First-principles data

CoGa2Al6 [Immm] by r²SCAN -> lattice constant a 4.112 Å, lattice constant b 5.953 Å, lattice constant c 12.46 Å, density 3.921 g/cm³, mean distance to the nearest neighbour 2.434 Å, shortest distance between two atoms 2.363 Å
Hf2MoPd [No. 123], (110) slab, 7.0-Å-thick slab by HISS -> density of states within about 0.2 eV of the Fermi level 0.544 states/eV per atom
Pt5Ni2Si [Pbam], neutral Pt vacancy (next to 4 Ni, 6 Pt and 2 Si), 32-atom cell by r²SCAN -> density of states within about 0.4 eV of the Fermi level 0.698 states/eV per atom, spin polarisation near the Fermi level -44.83 %, net spin moment of the cell 10.67 μB, largest spin moment on one atom 1.105 μB
BaCa3Ir [No. 166], Cs incorporated on the Ba sublattice (Cs_Ba), site fraction 1/7 by HSE -> density of states within about 0.4 eV of the Fermi level 0.606 states/eV per atom
Sc4SbS2 [P21/m], neutral Sb vacancy, 28-atom cell by optB88-vdW -> density of states within about 0.4 eV of the Fermi level 0.722 states/eV per atom
Ta2O5 [No. 65], S incorporated on the O sublattice (S_O) (site 3 of 3), site fraction 1/30 by HSE -> calculated widest gap near the Fermi level 2.785 eV, calculated gap between filled and empty levels 2.785 eV [expt.: undoped Ta2O5 (Amm2): band gap = 4.0 eV (powder, diffuse reflectance)]
Hf4ZrS8Te2 [P3m1], Se substituting for S (site 2 of 8), 1 in 24 by r²SCAN+D3(BJ) -> density of states within about 0.4 eV of the Fermi level 0.208 states/eV per atom
CaAu2Ge2 [No. 139], neutral Ca on the Au site (Ca_Au), supercell size: 25 atoms by HSE -> density of states within about 0.4 eV of the Fermi level 0.248 states/eV per atom